Computed values

## Sr2CdP2 (space group Cmc21)
PET-MAD-S 1.6 (machine-learned potential) results
remark: without LO-TO splitting
highest Γ-point phonon frequency: 263 1/cm

## HfZr4Se10 (space group P-3m1)
rVV10 results
remark: without LO-TO splitting
highest Γ-point phonon frequency: 248 1/cm

## Hg4CdSe2Te3 (space group R3m, no. 160)
MACE-MPA-0 (machine-learned potential) results
remark: without LO-TO splitting
highest Γ-point phonon frequency: 156 1/cm

## Si (space group Ia-3), -1.2% uniaxial strain along [111]
PBEsol results
remark: without LO-TO splitting
highest Γ-point phonon frequency: 461 1/cm
experiment: unstrained Si (diamond, Fd-3m): highest zone-centre phonon = 521 cm⁻¹ (Raman scattering)

## NbGa (space group Cmcm)
PBEsol results
remark: without LO-TO splitting
highest Γ-point phonon frequency: 304 1/cm

## ordered Cs1.5Rb0.5S (space group P-4m2, no. 115), under 0.5 GPa
HSE06 results
remark: without LO-TO splitting
highest Γ-point phonon frequency: 180 1/cm

## HgRuMo (space group I4mm, no. 107)
PBEsol results
remark: without LO-TO splitting
highest Γ-point phonon frequency: 248 1/cm

## KIrTe2 (space group P-3m1)
LDA+SOC results
remark: without LO-TO splitting
highest Γ-point phonon frequency: 188 1/cm

## SnGaAlMgAs4 (space group I-4, no. 82)
HSE06 results
remark: without LO-TO splitting
highest Γ-point phonon frequency: 338 1/cm

## 1T-niobium(IV) telluride, -1.5% [1-100] uniaxial strain
rVV10 results
remark: without LO-TO splitting
highest Γ-point phonon frequency: 246 1/cm
experiment: unstrained NbTe2 (monoclinic distorted 1T, C2/m): highest zone-centre phonon = 254.1 cm⁻¹ (Raman spectroscopy)

## MgS2 (space group Pnnm, no. 58)
r2SCAN results
remark: without LO-TO splitting
highest Γ-point phonon frequency: 507 1/cm

## Mo3W4Nb2 (space group P-3m1, no. 164)
PBEsol results
remark: without LO-TO splitting
highest Γ-point phonon frequency: 251 1/cm

## InAu3 (space group Pm-3m, no. 221)
SG4 results
remark: without LO-TO splitting
highest Γ-point phonon frequency: 142 1/cm

## ordered In0.25Al0.75N (space group Pmm2, no. 25)
r2SCAN results
remark: without LO-TO splitting
highest Γ-point phonon frequency: 755 1/cm

## BaMgPd2Cd2 (space group P-3m1)
PET-OMAD-S (machine-learned potential) results
remark: without LO-TO splitting
highest Γ-point phonon frequency: 196 1/cm

## Ta2Nb2GeSi (space group P4mm, no. 99)
PBEsol results
remark: without LO-TO splitting
highest Γ-point phonon frequency: 382 1/cm

## PtNb2Ta2 (space group Cm, no. 8), +2.4% [010] uniaxial strain
PBEsol results
remark: without LO-TO splitting
highest Γ-point phonon frequency: 239 1/cm

## monoclinic WO3 (space group P21/c), -3% uniaxial strain along [100], other dimensions held
HSE06 results
remark: without LO-TO splitting
highest Γ-point phonon frequency: 1113 1/cm

## ZnBe2MgSe4 (space group P-42m, no. 111)
PBEsol results
remark: without LO-TO splitting
highest Γ-point phonon frequency: 510 1/cm

## InN (space group F-43m), +1.2% biaxial strain in the (001) plane
r2SCAN results
remark: without LO-TO splitting
highest Γ-point phonon frequency: 456 1/cm
experiment: InN (F-43m): highest zone-centre phonon = 457 cm⁻¹ (film, Raman scattering)

## CuPt-ordered In0.5Al0.5P
PET-OMat-S+D3(BJ) (machine-learned potential) results
remark: without LO-TO splitting
highest Γ-point phonon frequency: 424 1/cm

## TlLiNaSb (space group R3m, no. 160)
PET-OMat-S (machine-learned potential) results
remark: without LO-TO splitting
highest Γ-point phonon frequency: 334 1/cm

## Mg2Hg2Se3Te (space group P-4m2, no. 115), biaxially strained by -1.6% in the (100) plane
PBEsol results
remark: without LO-TO splitting
highest Γ-point phonon frequency: 287 1/cm

## Y5SbBi4 (space group Immm, no. 71)
PBEsol results
remark: without LO-TO splitting
highest Γ-point phonon frequency: 164 1/cm